First-principles data

β-tungsten monoboride (Cmcm, #63), (001) in-plane biaxial strain of +1.2%
functional: N12
volume: 10.6 Å³/atom
expt.: unstrained WB (I41/amd): volume 10.27 Å³/atom (diffraction)

PbSnSe3 (Amm2, #38)
functional: DFT (PBEsol)
volume: 30.5 Å³/atom

VTiAs2 (Pmc21)
functional: MACE-MPA-0 (machine-learned potential)
volume: 16.2 Å³/atom

SbNbO4 (C2/c, #15)
functional: SevenNet-0+D3(BJ) (machine-learned potential)
volume: 13.0 Å³/atom
expt.: SbNbO4 (Pna21): volume 13.47 Å³/atom (diffraction)

B4As3P (P-43m, #215)
functional: MACE-MPA-0 (machine-learned potential)
volume: 13.3 Å³/atom

CuSiO3 (copper(II) metasilicate) (R3c, #161)
functional: DFT (PBEsol)
volume: 8.4 Å³/atom
expt.: CuSiO3 (R-3): volume 15.50 Å³/atom (diffraction)

MgGeZnSe3 (P3m1, #156)
functional: r²SCANh
volume: 20.5 Å³/atom

La2NSF (C2/m, #12)
functional: PET-MAD-S 1.6 (machine-learned potential)
volume: 21.6 Å³/atom

W3VSe8 (P-6m2)
functional: rev-vdW-DF2
volume: 20.6 Å³/atom

NbAg3 (P4/nmm, #129), uniaxial strain ε = -0.5% along [001]
functional: DFT (PBEsol)
volume: 16.8 Å³/atom

Cs2TaBr6 (Fm-3m, #225)
functional: hybrid DFT (HSE06)
volume: 36.9 Å³/atom

Pd2B (Pnnm), -0.8% uniaxial strain along [010]
functional: PET-OMat-S (machine-learned potential)
volume: 12.9 Å³/atom
expt.: unstrained Pd2B (Pnnm): volume 12.47 Å³/atom (diffraction)